Computed values

tetragonal Pd6TaNa (001) (P4/mmm) / DFT (r2SCAN) / surface energy γ 1.09 J m-2
orthorhombic Cu2RhLa2 (Cmcm) / DFT (r2SCAN) / electronic density of states at the Fermi level N(EF) 0.575 per eV per atom
orthorhombic NaK2As (Cmcm) / hybrid DFT (HSE06) / net magnetization 0.00 μ_B/atom
rhombohedral Al12O17 (R3m) / DFT (r2SCAN) / theoretical density 3.18 g/cm³ / E_compound − E_competing phases 125 meV per atom / cohesive energy (E_coh) 6.26 eV/atom
orthorhombic BiCdZnO6P (Pnma) / DFT-PBEsol / computed smallest valence-to-conduction band separation at the same k-point 2.73 eV
Sr7CrTa4V4O24 (P222) / r2SCAN+U / net magnetization 0.00 μ_B/atom
cubic ZnCo2Fe (110) (Fm-3m) / RPBE / ΔE_H (RPBE) -0.56 eV / ΔE_N (RPBE) -0.65 eV / difference in energy of adsorption (H minus N) at the GGA-RPBE level 0.09 eV
monoclinic LuMg2InO10P2 (P2_1/c) / r2SCAN+rVV10 / theoretical density 4.79 g/cm³ / cohesive energy (E_coh) 5.72 eV/atom
tetragonal ordered Mg0.5Zn0.5Se (P-4m2) / hybrid DFT (HSE06) / computed VBM–CBM gap 2.79 eV
hexagonal ThCa2O3 (P6_3/mmc) / hybrid DFT (HSE06) / computed VBM–CBM gap 0.00 eV
trigonal Ca9Sb2Te6 (P-31m) / hybrid DFT (HSE06) / computed smallest valence-to-conduction band separation at the same k-point 1.59 eV / computed fundamental gap including spin–orbit effects 1.24 eV
tetragonal In2Pd2Ni4N (114) (I4/mmm), no spin / DFT (r2SCAN) / surface energy γ 1.36 J m-2
orthorhombic BeY2S4 (Pnma) / DFT (r2SCAN) / theoretical density 3.29 g/cm³ / E_compound − E_competing phases 37 meV per atom / cohesive energy (E_coh) 5.44 eV/atom
tetragonal Ca2GeN2 (P4_2/mbc) / DFT (r2SCAN) / heat of formation -0.97 eV/atom
orthorhombic Ag10LaBa (001) (Pmmm) / DFT (r2SCAN) / surface energy γ 0.67 J m-2
triclinic uranyl selenate (P-1) / r2SCAN+D4 / volume 16.7 A^3/atom [experiment: UO2(SeO4) (P21/c): volume = 15.43 Å³/atom (diffraction)]
NaW4Si9P15 (P-3m1) / hybrid DFT (HSE06) / computed VBM–CBM gap 1.10 eV
rhombohedral AlLaGe3O9 (0001) (R-3) / DFT (r2SCAN) / surface energy γ 0.23 J m-2
Mn6Co5Ga (Cmmm), interstitial H / DFT (r2SCAN) / H binding energy (one added atom) 0.16 eV / relaxation volume Ω_rel of an interstitial hydrogen atom 4.4 Å³
LaYO2F2 (R3m), (01-12) surface / DFT (r2SCAN) / surface energy γ 0.67 J m-2
cubic diamond (carbon) / DFT (r2SCAN) / theoretical density 3.54 g/cm³ / E_compound − E_competing phases 113 meV per atom / cohesive energy (E_coh) 7.50 eV/atom [experiment: density = 3.51 g/cm³ (diamond, type IIa), cohesive energy = 717 kJ/mol (diamond, atomization energy)]
monoclinic CrLu2O6 (Pc) / hybrid DFT (HSE06) / computed smallest valence-to-conduction band separation at the same k-point 3.24 eV
Mo9O23F8 (P1), (001) surface / r2SCAN+U+rVV10 / surface energy γ 0.10 J m-2
ZrNbBi (I4/mmm) / r2SCAN+rVV10 / heat of formation -0.30 eV/atom